| Formula | Symmetry | System | experiment | Functional | Remark | Theoretical electronic band gap [eV] |
|---|---|---|---|---|---|---|
| tetragonal AgLiAl2Se4 | I-4 | - | - | PBE0+SOC | - | 3.77 |
| monoclinic Ag2CO3 | - | at 10 GPa | Ag2CO3 (monoclinic, P21/m) at ambient pressure: band gap = 2.5 eV | HSE | - | 2.07 |
| tetragonal Y4AgIn | P4/mmm | - | - | rSCAN | - | 0.00 |
| tetragonal AgAlSiTe4 | I-4 | - | - | DD-RSH-CAM | - | 2.01 |
| hexagonal TiSTe | P-6m2 | - | - | HSE06+D3(BJ) | - | 0.00 |
| rhombohedral ordered CaS0.5Se0.5 | R-3m | +0.75% biaxial strain in the (0001) plane | - | OFR2 | - | 2.30 |
| Cs3AuI2 | I4/mmm | - | - | HSE | - | 3.42 |
| triclinic LaY3Ag4Te8 | P1 | - | - | HSE | - | 1.34 |
| trigonal SrMg2As2 | P-3m1 | +1.5% uniaxial strain along [0001] | - | vdW-DF-cx | - | 1.39 |
| orthorhombic NbW2Mo9 | Immm | +1.5% biaxial strain in the (010) plane, other dimensions held | - | HISS | - | 0.00 |
| trigonal GeI2 | P3m1 | - | GeI2 (P-3m1): band gap = 2.59 eV (optical measurement) | DD-r²SCANH | - | 2.88 |
| RuCo2NiSi8 | P4/mmm | +2% biaxial strain in the (001) plane | - | GGA-PBEsol | - | 0.00 |
| VTa | Cmmm | - | - | HISS | - | 0.00 |
| tetragonal ordered Al0.5In0.5O | I4mm | +1% uniaxial strain along [110] | - | HLE17 | - | 2.77 |
| Li2SrSiO4 | I-42m | - | - | r²SCAN | - | 5.97 |
| tetragonal Ir2PdIn3 | P4/mmm | - | - | HSE | - | 0.00 |
| ScHfNi | P4/nmm | - | - | HSE | - | 0.00 |
| defect chalcopyrite HgGa2S4 | I-4 | - | band gap = 2.84 eV (300 K, same data interpreted as direct gap, unpolarized, optical measurements) | HSE | - | 2.69 |
| orthorhombic WPdPt | Cmcm | - | - | HSE | - | 0.00 |
| tetragonal Y2CuGa | P4/mmm | - | - | MS2 | - | 0.00 |
| rhombohedral BaBiO3 | - | +0.75% biaxial strain in the (11-20) plane | - | HSE03 | doubtful: the cells may differ in a second way, such as a distortion that only some of them made, so their differences needn't come from the stated change | 0.54 |
| tetragonal Mg2CuInSe4 | I-42m | on the lattice of Mg2CuGaSe4 | - | r²SCAN | - | 1.31 |
| In4Se3S | R3m | - | - | HSE06+D3(BJ) | - | 1.25 |
| InGaAs2 | Cm | - | Ga0.5In0.5As (alloy, F-43m): band gap = 0.81 eV | GW (G0W0@r²SCAN) | - | 0.73 |
| rhombohedral Li4AgCl5 | R3m | +1% uniaxial strain along [1-100] | - | HSE | - | 4.21 |
| monoclinic ZnBiS2I | C2/m | - | - | mTASK | - | 2.81 |
| orthorhombic Bi2WO6 | Aea2 | -1.5% uniaxial strain along [010] | - | GW (G0W0@HSE06) | - | 3.73 |
| orthorhombic RbIO3 | Pmn2_1 | on the lattice of CsIO3 | unstrained RbIO3 (R3m): optical gap = 4.0 eV (at an unstated temperature) | GW (G0W0@r²SCAN) | - | 4.70 |
| orthorhombic Mg3SeS2 | Cmcm | - | - | DD-PBE0 | - | 4.38 |
| hexagonal ZrTa2AlC2 | P6_3/mmc | - | - | BEEF-vdW | - | 0.00 |
| cubic V6Sn2O | Fm-3m | - | - | PBEsol+DMFT | - | 0.00 |
| monoclinic Cu2B2STeSe2 | C2 | - | - | HSE | - | 1.99 |